Simulation summary

ZrRuSi (Pnma) by DFT-r2SCAN => atomic volume 16.1 A^3/atom [lab value: ZrRuSi (P-62m): volume 15.78 Å³/atom (diffraction)]
Hf5 Ru6 Zn1 (Immm, orthorhombic) by DFT-r2SCAN => atomic volume 16.2 A^3/atom
strontium scandate (C2/c, monoclinic) by DFT-r2SCAN => atomic volume 13.4 A^3/atom
Cu1 K3 O2 (P4_12_12, tetragonal) by DFT-r2SCAN => atomic volume 20.1 A^3/atom
Na2 Te3 U1 (C2/m, monoclinic) by r2SCAN+rVV10 => atomic volume 31.8 A^3/atom
Al6 Au8 Pd1 (R-3, rhombohedral) by DFT-r2SCAN => atomic volume 17.2 A^3/atom
Au1 In1 N2 Ti4 (P-6m2, hexagonal) by DFT-r2SCAN => atomic volume 13.8 A^3/atom
ordered Mg0.5Hg0.5Se (P1, triclinic) by r2SCAN+rVV10 => atomic volume 26.2 A^3/atom
Cl4 Ir1 K1 (C2/c, monoclinic) by r2SCAN+rVV10 => atomic volume 28.7 A^3/atom
HfAuB (Cmcm) by DFT-r2SCAN => atomic volume 14.0 A^3/atom
Ag1 In2 Li1 S4 (I-4, tetragonal) by DFT-r2SCAN => atomic volume 23.7 A^3/atom
Ti1 Zn3 Zr2 (P4/mmm, tetragonal) by DFT-r2SCAN => atomic volume 17.3 A^3/atom